Na2SnGeCl6 (space group R3, #146) by r2SCAN -> a 7.298 Å, ρ_calc 2.472 g/cm^3, mean nearest-neighbour (NN) spacing 2.531 Å, min. Sn–1NN distance 2.568 Å, maximum distance from Sn to its first-shell neighbors 2.568 Å
KAlGe (space group P-6m2, #187) by r2SCAN -> a 4.260 Å, c 5.511 Å, ρ_calc 2.660 g/cm^3, mean nearest-neighbour (NN) spacing 2.871 Å
magnesium boron nitride (space group P6_3/m, #176), at 3 GPa by r2SCAN -> a 5.995 Å, c 4.425 Å, ρ_calc 3.032 g/cm^3, mean nearest-neighbour (NN) spacing 1.731 Å, min. N–1NN distance 1.497 Å, maximum distance from N to its first-shell neighbors 1.497 Å [experiment: Mg3BN3 (hexagonal, Mg3BN3(I), low-pressure phase, P63/mmc): density = 2.39 g/cm³]
Ti2Cr (space group Cmcm), at 2 GPa by r2SCAN -> a 3.056 Å, cell length b 12.76 Å, c 4.570 Å, ρ_calc 5.507 g/cm^3, mean nearest-neighbour (NN) spacing 2.446 Å, min. Ti–1NN distance 2.440 Å
Hf2MnRh (space group P4/mmm, #123), +0.8% uniaxial strain along [110] by r2SCAN -> a 3.199 Å, c 6.382 Å, ρ_calc 13.09 g/cm^3, mean nearest-neighbour (NN) spacing 2.736 Å, min. Mn–1NN distance 2.714 Å, maximum distance from Mn to its first-shell neighbors 2.736 Å
Li2CdSnTe4 (space group I-42m) by HSE06 -> a 6.382 Å, c 12.91 Å, ρ_calc 4.772 g/cm^3, mean nearest-neighbour (NN) spacing 2.757 Å, mean interatomic distance between tellurium and its 4 nearest neighbouring atoms 2.775 Å
Ag3BiSe4 (space group I-42m, #121) by r2SCAN -> a 6.106 Å, c 12.15 Å, ρ_calc 6.220 g/cm^3, mean nearest-neighbour (NN) spacing 2.627 Å
Cs3H2Br (space group P-3m1, #164) by r2SCAN -> a 4.742 Å, c 11.68 Å, ρ_calc 3.509 g/cm^3, mean nearest-neighbour (NN) spacing 3.311 Å, mean interatomic distance between bromine and its 6 nearest neighbouring atoms 3.586 Å
GaAlP2 (space group I-42d, #122) by r2SCAN -> a 5.461 Å, c 10.93 Å, ρ_calc 3.233 g/cm^3, mean nearest-neighbour (NN) spacing 2.365 Å, min. Al–1NN distance 2.365 Å, maximum distance from Al to its first-shell neighbors 2.365 Å
Ag2HgGeS4 (space group I-42m, #121), -2% biaxial strain in the (001) plane by HSE06 -> a 5.512 Å, c 12.11 Å, ρ_calc 5.569 g/cm^3, mean nearest-neighbour (NN) spacing 2.352 Å, min. Ge–1NN distance 2.228 Å, maximum distance from Ge to its first-shell neighbors 2.228 Å [experiment: unstrained Ag2HgGeS4 (orthorhombic): density = 5.629 g/cm³ (calculated from X-ray cell)]
MgCo2B2 (space group I4/mmm, #139) by r2SCAN -> a 3.435 Å, c 8.157 Å, ρ_calc 5.651 g/cm^3, mean nearest-neighbour (NN) spacing 2.108 Å
Rb2NaP (space group P63/mmc) by HSE06 -> a 5.295 Å, c 11.26 Å, ρ_calc 2.731 g/cm^3, mean nearest-neighbour (NN) spacing 3.303 Å, min. Rb–1NN distance 3.549 Å, maximum distance from Rb to its first-shell neighbors 3.828 Å
Cs3ClBr2 (space group P-3m1) by HSE06 -> a 5.122 Å, c 12.56 Å, ρ_calc 3.456 g/cm^3, mean nearest-neighbour (NN) spacing 3.606 Å
Cd2AsI (space group I-42d, #122) by HSE06 -> a 6.513 Å, c 12.99 Å, ρ_calc 5.145 g/cm^3, mean nearest-neighbour (NN) spacing 2.707 Å, min. I–1NN distance 3.122 Å, maximum distance from I to its first-shell neighbors 3.122 Å
MgCd2Zn2O5 (space group R3m, #160) by HSE06 -> a 3.347 Å, c 41.91 Å, ρ_calc 5.635 g/cm^3, mean nearest-neighbour (NN) spacing 2.007 Å, min. Cd–1NN distance 2.150 Å, maximum distance from Cd to its first-shell neighbors 2.192 Å
CuAlCOCl4 (space group P-1, #2) by r2SCAN+D3(BJ) -> a 6.692 Å, cell length b 6.909 Å, c 8.486 Å, ρ_calc 2.355 g/cm^3, mean nearest-neighbour (NN) spacing 1.847 Å, average distance between each Cu atom and its closest neighbour 1.801 Å [experiment: a = 6.875, b = 7.009, c = 8.736 Å (single crystal, 298 K, single-crystal X-ray diffraction, on the paper's own axes)]
zirconium monogermanide (space group Cmcm, #63) by r2SCAN -> a 3.829 Å, cell length b 10.14 Å, c 3.865 Å, ρ_calc 7.249 g/cm^3, mean nearest-neighbour (NN) spacing 2.684 Å
Na2CdSnTe4 (space group I-4) by HSE06 -> a 7.180 Å, c 11.99 Å, ρ_calc 4.230 g/cm^3, mean nearest-neighbour (NN) spacing 2.855 Å, mean interatomic distance between sodium and its 4 nearest neighbouring atoms 3.117 Å
Nb6WPt (space group I4/mmm, #139) by r2SCAN -> a 4.608 Å, c 13.07 Å, ρ_calc 11.21 g/cm^3, mean nearest-neighbour (NN) spacing 2.812 Å
Al2SbAs (space group P4/mmm, #123), -1.2% uniaxial strain along [110] by r2SCAN -> a 3.896 Å, c 5.503 Å, ρ_calc 4.982 g/cm^3, mean nearest-neighbour (NN) spacing 2.734 Å, min. Al–1NN distance 2.734 Å, maximum distance from Al to its first-shell neighbors 2.776 Å
chalcopyrite-type zinc silicon phosphide by r2SCAN -> a 5.374 Å, c 10.46 Å, ρ_calc 3.418 g/cm^3, mean nearest-neighbour (NN) spacing 2.280 Å [experiment: a = 5.4, c = 10.441 Å (chalcopyrite, 298 K), density = 3.39 g/cm³ (X-ray)]
monoclinic BaBiO3 (space group C2/m) by r2SCAN -> a 10.64 Å, cell length b 6.150 Å, c 6.207 Å, ρ_calc 7.903 g/cm^3, mean nearest-neighbour (NN) spacing 2.259 Å, lattice angle β of the conventional cell 125.3 deg [experiment: a = 6.182, b = 6.136, c = 8.663 Å (monoclinic distorted perovskite, ceramic, 300 K, X-ray powder diffraction, on the paper's own axes); BaBiO3 (orthorhombic): density = 7.88 g/cm³]
HfTe (space group P-6m2, #187) by r2SCAN -> a 3.751 Å, c 3.848 Å, ρ_calc 10.84 g/cm^3, mean nearest-neighbour (NN) spacing 2.897 Å, min. Hf–1NN distance 2.897 Å, maximum distance from Hf to its first-shell neighbors 2.897 Å
VTiTaO6 (space group P4_2nm, #102) by r2SCAN -> a 4.652 Å, c 9.000 Å, ρ_calc 6.408 g/cm^3, mean nearest-neighbour (NN) spacing 1.968 Å